tetragonal SnBaO2 (space group P4mm); GW (G₀W₀@PBE); calculated band gap: 1.46 eV
orthorhombic TiSiO4 (space group Cmmm), +3% uniaxial deformation along [001]; SevenNet-l3i5 (machine-learned potential); cell volume per atom: 9.4 A^3/atom
2H delafossite AlCuO2; PBEsol (remark: without LO-TO splitting); highest optical phonon frequency at Γ: 835 cm⁻¹; vs measured: AlCuO2 (rhombohedral delafossite, R-3m): highest zone-centre phonon = 767.2 cm⁻¹ (Raman spectroscopy)
trigonal CuMgSrAs2 (space group P3m1), lattice parameters set to SrMgCuSb2 values; PBEsol; DOS near E_F (about ±0.2 eV): 0.550 states/eV per atom
monoclinic Zr3HfC2N2 (space group Cm); LDA; heat of formation: -1.62 eV per atom
TiSn3S8 (space group R-3m), -1% uniaxial strain along [1-100]; HSE06; calculated smallest valence-to-conduction band gap at the same k-point: 1.436 eV
rhombohedral AuTlNP (space group R3m), external pressure of 3 GPa; r2SCAN+D3(BJ); cell volume per atom: 18.9 A^3/atom
orthorhombic HfSi (space group Cmmm); PBEsol; DOS near E_F (about ±0.2 eV): 0.425 states/eV per atom
orthorhombic Al3PAs2 (space group Imm2), uniaxial strain ∥ [010]: +2%, transverse dimensions constant; PBEsol (remark: without LO-TO splitting); highest optical phonon frequency at Γ: 403 cm⁻¹
orthorhombic NbW2C3 (space group Immm); PET-OMAD-S (machine-learned potential); cell volume per atom: 10.5 A^3/atom
tetragonal SnCdBr4 (space group P4/nmm); rVV10; frequency of the lowest Γ-point optical mode (negative values denote imaginary frequencies): -53.90 cm⁻¹
rutile SnO2 (space group P42/mnm), +0.75% biaxial strain in the (110) plane; PBEsol (remark: without LO-TO splitting); highest optical phonon frequency at Γ: 720 cm⁻¹; vs measured: unstrained SnO2 (rutile, P42/mnm): highest zone-centre phonon = 779.5 cm⁻¹ (powder, 80 K, Raman spectroscopy)
cubic HoN (space group Fm-3m); PET-OMat-S (machine-learned potential); incompressibility: 161 GPa
trigonal Al2GaIn3N6 (space group P3m1), -3% uniaxial deformation along [0001]; PBEsol; directionally averaged hole effective mass (harmonic mean): 0.399 m0; strain energy: 8.759 meV per atom; uniaxial stress (+ tensile, − compressive): -6.754 GPa
RhCo4Ni (space group Cm); PBE; cell parameter a: 9.278 Å; unit-cell edge length b: 2.570 Å; lattice parameter c: 6.008 Å; volumetric mass density: 9.532 g/cm3; mean nearest-neighbour (NN) spacing: 2.476 Å; β (conventional cell): 104.9 °
trigonal Nb2SeTe3 (space group P3m1); rev-vdW-DF2; incompressibility: 38 GPa
GdAlO3 (space group C2/m); SevenNet-l3i5 (machine-learned potential); heat of formation: -3.06 eV per atom; vs measured: GdAlO3 (perovskite, Pnma): formation enthalpy = -1785 kJ/mol (298 K)
orthorhombic Al2Se2ClBr (space group Pmm2), biaxially strained by +2.4% in the (001) plane, cell otherwise fixed; PBE+D3(BJ) (remark: without LO-TO splitting); highest optical phonon frequency at Γ: 371 cm⁻¹
tetragonal SnRuSr2O6 (space group I4/m), external pressure of 5 GPa; r²SCAN; largest local spin magnetic moment μ_spin: 1.136 Bohr magnetons
orthorhombic SnSi4C5 (space group Imm2); LDA; electron effective mass: 0.30 m0
orthorhombic NiPtFeMn (space group Pmmm); PBE; heat of formation: -0.14 eV per atom
orthorhombic NiCo3Si8 (space group Pmmm), (001) biaxial strain, ε = +3%; PET-OMAD-S (machine-learned potential); strain energy: 20.00 meV per atom; mean biaxial stress (tension positive): 7.610 GPa
2H-AlP; LAK; electron effective mass: 0.34 m0
wurtzite AlN; revPBE+D3; electron effective mass: 0.31 m0
SrAlSnH (space group P3m1); r²SCAN; electron effective mass: 0.28 m0
trigonal Ge3Si5 (space group P3m1), biaxially strained by -3% in the (0001) plane, cell otherwise fixed; GW (G₀W₀@PBE); calculated band gap: 0.57 eV
tetragonal SnGeO2 (space group P4/nmm); rev-vdW-DF2; electron effective mass: 0.29 m0
hexagonal VTaCN (space group P-6); PBEsol; heat of formation: -0.66 eV per atom
tetragonal FeLiPO4 (space group I-4), alternating spin-up and spin-down (110) planes; PBE; cell volume per atom: 12.4 A^3/atom; vs measured: FeLiPO4 (Pnma): volume = 10.41 Å³/atom (diffraction)
VZrS2Se2 (space group P3m1), on the lattice of HfZrS2Se2; LDA; calculated band gap: 0.00 eV
monoclinic MoWSi4 (space group C2/m), (001) biaxial strain, ε = -3%; PBEsol; calculated band gap: 0.00 eV
orthorhombic Ta2HfZrSi2 (space group Amm2), external pressure of 6 GPa; LAK; DOS near E_F (about ±0.2 eV): 0.657 states/eV per atom